DFT results

At the QSGW with the vertex level, Zn3MgSe4 (space group I-42m) shows a bandgap E_g (QSGW + vertex) of 3.37 eV and a vertex-corrected QSGW direct band gap of 3.37 eV.
According to QSGW with the vertex, Al2GeTe (space group I-42d) has a bandgap E_g (QSGW + vertex) of 1.92 eV and a vertex-corrected QSGW direct band gap of 1.92 eV.
According to QSGW with the vertex, TiRb2TeO6 (space group Fm-3m) has a bandgap E_g (QSGW + vertex) of 3.33 eV and a vertex-corrected QSGW direct band gap of 3.37 eV.
At the QSGW with the vertex level, defect chalcopyrite Al2ZnSe4 shows a bandgap E_g (QSGW + vertex) of 4.10 eV and a vertex-corrected QSGW direct band gap of 4.10 eV. In the lab, it shows a band gap of 3.52 eV (at 13 K, by optical spectroscopy, on a single crystal).
According to QSGW with the vertex, Hg2Ge2AsP3 (space group C2) has a bandgap E_g (QSGW + vertex) of 0.52 eV and a vertex-corrected QSGW direct band gap of 0.52 eV.
According to QSGW with the vertex, antiperovskite Mg3SbN has a bandgap E_g (QSGW + vertex) of 1.85 eV and a vertex-corrected QSGW direct band gap of 2.05 eV. In the lab, Mg3SbN (Pm-3m) shows a smallest direct gap of 1.3 eV (film, 295 K, optical absorption onset).
At the QSGW with the vertex level, La2C3N6 (space group C2/m) shows a bandgap E_g (QSGW + vertex) of 5.04 eV and a vertex-corrected QSGW direct band gap of 5.06 eV.
At the QSGW with the vertex level, GaMgAgSe3 (space group Cm) shows a bandgap E_g (QSGW + vertex) of 1.85 eV and a vertex-corrected QSGW direct band gap of 1.91 eV.